[SCAN] InScN2 (P4/mmm), at 12 gigapascals: computed smallest direct gap = 1.550 eV
[DFT-PBE] In2AlP2As (P3m1), on the lattice of Ga2AlP2As: computed smallest direct gap = 1.719 eV
[HSE03] Mg2Si (Fm-3m), +2.4% uniaxial strain along [111], other dimensions held: computed smallest direct gap = 2.143 eV [experiment: unstrained Mg2Si (fluorite, Fm-3m): smallest direct gap = 2.1 eV (Γ15 to Γ1 transition, from optical spectra)]
[PBE+SOC] rock-salt BaSe (Fm-3m), +1% biaxial strain in the (001) plane: computed smallest direct gap = 1.936 eV [experiment: unstrained BaSe (NaCl type, Fm-3m): smallest direct gap = 3.66 eV (single crystal, 2 K, direct gap at X point)]
[DFT-HSE06] Zn2CdS3 (P3m1): computed smallest direct gap = 2.677 eV
[HSE03] AlBAs2 (R3m): computed smallest direct gap = 1.140 eV
[PBE0@PBE] LiF (Fm-3m), (111) plane strained biaxially by +0.5%: computed smallest direct gap = 12.19 eV [experiment: unstrained LiF (NaCl structure, Fm-3m): band gap = 13.6 eV]
[GFN1-xTB (tight binding)] 2H-SiC (P63mc), (10-10) plane strained biaxially by -0.5%: computed smallest direct gap = 4.229 eV [experiment: unstrained SiC (3C, F-43m): smallest direct gap = 5.8 eV (X5v-X1c critical point transition, assigned with band calculation, reflectivity)]
[DFT-PBEsol] BaCd2As2 (P-3m1), on the lattice of BaCd2P2: computed smallest direct gap = 0.502 eV [experiment: unstrained BaCd2As2 (P-3m1): band gap = 0.73 eV (powder, photoluminescence)]
[PBE0] BN (P-6m2), at 6 gigapascals: computed smallest direct gap = 6.399 eV [experiment: BN (hexagonal (layered), P63/mmc): smallest direct gap = 6.42 eV (film, 300 K, photocurrent excitation spectroscopy)]
[HSE06@PBE] rutile HfO2 (P42/mnm): computed smallest direct gap = 5.804 eV [experiment: HfO2 (monoclinic, P21/c): smallest direct gap = 5.61 eV (powder, 300 K, diffuse reflectance)]
[HSE06@PBE] hexagonal CdS: computed smallest direct gap = 2.112 eV [experiment: band gap = 2.42 eV (bulk)]
[DFT-PBEsol] ilmenite-type MgSiO3, at 3 gigapascals: computed smallest direct gap = 6.305 eV [experiment: MgSiO3 (enstatite, Pbca) at ambient pressure: band gap = 8.8 eV (300 K, normal-incidence specular reflectance)]
[DFT-HSE06] SiGe (P-6m2), (10-10) plane strained biaxially by -2.4%: computed smallest direct gap = 0.846 eV
[GW (G₀W₀@PBE)] wurtzite AlN (P63mc), +1.5% biaxial strain in the (0001) plane: computed smallest direct gap = 5.470 eV [experiment: unstrained AlN (wurtzite, P63mc): band gap = 6.2 eV (300 K, direct)]
[B3LYP] zincblende ZnS (F-43m), at 12 gigapascals: computed smallest direct gap = 4.215 eV [experiment: ZnS (β, F-43m) at ambient pressure: band gap = 3.54 eV (300 K)]